{"compound": "VO4", "space_group": "C2/c", "method": "DSH", "calculated band gap [eV]": 3.02}
{"compound": "ordered Si0.5Sn0.5O2", "space_group": "P21/c", "method": "DFT-PBEsol", "calculated band gap [eV]": 2.07}
{"compound": "ZnPb2SeS2", "space_group": "C2/c", "system": "on the lattice of Pb2SnSeS2", "method": "vdW-DF-cx", "calculated band gap [eV]": 0.28}
{"compound": "InZnGe3", "space_group": "Cm", "method": "optB88-vdW", "calculated band gap [eV]": 0.00}
{"compound": "Zr4GaZnC2", "space_group": "P-6m2", "method": "DFT-HSE06", "calculated band gap [eV]": 0.00}
{"compound": "magnesium tin nitride (MgSnN2)", "space_group": "P3m1", "method": "HSEsol", "calculated band gap [eV]": 0.66, "experimental value": "MgSnN2 (alloy, Fm-3m): band gap = 2.3 eV"}
{"compound": "Mg4SeTe3", "space_group": "R3m", "method": "DFT-HSE06", "calculated band gap [eV]": 2.81}
{"compound": "Ga2TeSe", "space_group": "R3m", "method": "GW (G0W0@r2SCAN)", "calculated band gap [eV]": 1.45, "experimental value": "GaTe0.5Se0.5 (alloy, monoclinic, C2/m): band gap = 1.8 eV (nanostructure, photoluminescence)"}
{"compound": "ZnBaGeSi2", "space_group": "I-4m2", "method": "rev-vdW-DF2", "calculated band gap [eV]": 0.00}
{"compound": "TlCs4I5", "space_group": "I4", "method": "DFT-HSE06", "calculated band gap [eV]": 4.40}
{"compound": "cadmium telluride (CdTe)", "method": "DFT-HSE06", "calculated band gap [eV]": 1.53, "experimental value": "band gap = 1.44 eV (298 K)"}
{"compound": "Mo3FeV4", "space_group": "Fmmm", "method": "DFT-HSE06", "calculated band gap [eV]": 0.00}
{"compound": "GaSc2N3", "space_group": "C2/c", "system": "on the lattice of Sc2InN3", "method": "evGW0@r2SCAN", "calculated band gap [eV]": 2.07}
{"compound": "ordered AlP0.4As0.6", "space_group": "R3m", "method": "DFT-HSE06", "calculated band gap [eV]": 2.07}
{"compound": "RbMgAsBrCl5", "space_group": "P1", "method": "DFT-HSE06", "calculated band gap [eV]": 4.36}
{"compound": "ordered Sc0.25In0.25Al0.5N", "space_group": "C2/m", "method": "B3PW91", "calculated band gap [eV]": 3.53}
{"compound": "ordered In0.75Al0.25As0.5P0.5", "space_group": "Pmm2", "method": "HISS", "calculated band gap [eV]": 1.85}
{"compound": "ordered Cs0.2Na0.8Cl", "space_group": "Immm", "method": "DD-RSH-CAM+SOC", "calculated band gap [eV]": 8.25}
{"compound": "ordered Ge0.25Si0.75", "space_group": "I-42d", "system": "+3% uniaxial strain along [100], other dimensions held", "method": "DFT-HSE06", "calculated band gap [eV]": 0.98}
{"compound": "Sb2Se2Te", "space_group": "R3m", "system": "-2.4% uniaxial strain along [1-100]", "method": "rVV10", "calculated band gap [eV]": 0.27}
{"compound": "ordered ZrS0.75Se0.5Te0.75", "space_group": "P3m1", "method": "SCAN", "calculated band gap [eV]": 0.00}
{"compound": "Al2GaZr", "space_group": "I4/mmm", "system": "at 20 GPa", "method": "DFT-HSE06", "calculated band gap [eV]": 0.00}
{"compound": "Al2O3", "space_group": "Cmc21", "method": "DFT-HSE06", "calculated band gap [eV]": 6.00, "experimental value": "Al2O3 (phase not stated): band gap = 8.8 eV"}
{"compound": "ZrSiC2", "space_group": "Cm", "method": "CAM-B3LYP", "calculated band gap [eV]": 3.83}
{"compound": "strontium orthostannate (Sr2SnO4)", "space_group": "Cmce", "system": "at 10 GPa", "method": "r2SCAN+D3(BJ)", "calculated band gap [eV]": 4.41, "experimental value": "Sr2SnO4 (Cmce) at ambient pressure: optical gap = 4.6 eV (roughly, at an unstated temperature, by optical absorption)"}
{"compound": "Zn3Cd3MgTe7", "space_group": "R3m", "method": "DFT-HSE06", "calculated band gap [eV]": 1.76}
{"compound": "Pt3Rh", "space_group": "Cmmm", "method": "r2SCAN-L", "calculated band gap [eV]": 0.00}
{"compound": "MgMoTeO6", "space_group": "P312", "system": "on the lattice of MgMnTeO6", "method": "DFT-HSE06", "calculated band gap [eV]": 1.23}
{"compound": "Ag2CaSeTe", "space_group": "P3m1", "method": "DFT-PBEsol", "calculated band gap [eV]": 0.36}
{"compound": "RhPdSrGe2", "space_group": "I-4m2", "system": "on the lattice of CaPdRhGe2", "method": "DFT (LDA)", "calculated band gap [eV]": 0.00}
{"compound": "ordered Mg0.5Zn0.5Te", "space_group": "Pmc21", "system": "+2.4% biaxial strain in the (100) plane", "method": "DFT-HSE06", "calculated band gap [eV]": 2.29}
{"compound": "Ga2Al3As3Sb2", "space_group": "Imm2", "system": "+3% biaxial strain in the (001) plane", "method": "r2SCAN+SOC", "calculated band gap [eV]": 0.80}